1. mullite-type Ga4Bi2O9: PBE0 theoretical band-gap energy 5.03 eV; vs observed: band gap = 2.75 eV (powder)
2. ThOSe (P4/nmm, tetragonal), r2SCAN-optimized structure: HISS theoretical band-gap energy 2.01 eV; vs observed: band gap = 1.65 eV (single crystal, single-crystal optical absorption)
3. cubic Ag3PO4: HSE06 theoretical band-gap energy 1.78 eV
4. WNa2O4 (Fd-3m, cubic): BEEF-vdW theoretical band-gap energy 5.13 eV
5. LuNaS2 (R-3m, rhombohedral), r2SCAN-optimized structure: HSE06 with spin-orbit coupling theoretical band-gap energy 3.21 eV
6. CsBa2SnS4Cl (P21/c), on the r2SCAN+rVV10 structure: HSE06 theoretical band-gap energy 3.78 eV; vs observed: CsBa2SnS4Cl (α, monoclinic): band gap = 2.6 eV
7. 1T-PtS2 (P-3m1, trigonal): r²SCAN+D4 theoretical band-gap energy 0.87 eV; vs observed: band gap = 0.95 eV (layer-type structure)
8. chrysoberyl (Al2BeO4): LAK theoretical band-gap energy 7.61 eV; vs observed: band gap = 9.0 eV (chrysoberyl, single crystal)
9. α-AlH3: B3LYP theoretical band-gap energy 3.08 eV; vs observed: optical gap = 3.72 eV (powder, UV-vis diffuse reflectance absorption edge)
10. lacunar spinel V4GaS8 (F-43m, cubic): optB88-vdW theoretical band-gap energy 0.00 eV; vs observed: band gap = 0.26 eV (cubic lacunar spinel, single crystal, 300 K, infrared reflectivity)
11. antifluorite PbMg2, r2SCAN-optimized structure: QSGW theoretical band-gap energy 0.16 eV
12. TlSe-type TlS: HSEsol theoretical band-gap energy 1.16 eV; vs observed: band gap = 0.96 eV (single crystal, thermal gap from intrinsic conductivity normal to the cleavage plane)
13. orthorhombic perovskite FeSmO3: PBE0 (remark: 4f levels left out) theoretical band-gap energy 4.38 eV; vs observed: optical gap = 2.06 eV
14. TaCl5 (C2/m): PBE0 theoretical band-gap energy 4.92 eV
15. Ag2PdO2 (Immm): BLYP theoretical band-gap energy 0.00 eV
16. IrS2 (Pnma, orthorhombic), r2SCAN-optimized structure: G₀W₀@HSE06 theoretical band-gap energy 1.14 eV; vs observed: optical gap = 0.9 eV (300 K, direct)
17. TaCaO2N (Pmc21, orthorhombic): PBE0 theoretical band-gap energy 3.49 eV; vs observed: TaCaO2N (Pnma): optical gap = 2.48 eV (powder, 298 K, approximate absorption onset, UV-Vis reflectance)
18. monoclinic SnCu2S3: r²SCANh theoretical band-gap energy 0.55 eV
19. GdK3F6 (P21/c, monoclinic): r²SCAN+D4 theoretical band-gap energy 6.32 eV
20. FeBr2 (P-3m1, trigonal): HSE06+D3 (remark: D3 may have made this false) theoretical band-gap energy 3.42 eV
21. monoclinic Ga2Se3: BLYP theoretical band-gap energy 0.82 eV; vs observed: band gap = 2.04 eV (β, 77 K, indirect, electroabsorption)
22. calomel (HgCl): B3LYP theoretical band-gap energy 4.31 eV; vs observed: band gap = 3.5 eV
23. α-MgH2, r2SCAN-optimized structure: G₀W₀@r²SCAN theoretical band-gap energy 6.36 eV
24. BiTlTe2 (R-3m, rhombohedral), structure relaxed with r2SCAN+rVV10: HSE06 with spin-orbit coupling theoretical band-gap energy 0.00 eV